B2 ZnAu (#221) was studied in r2SCAN, where its volume equals 15.6 Å³ per atom. As measured, it has a volume of 15.48 Å³/atom (diffraction).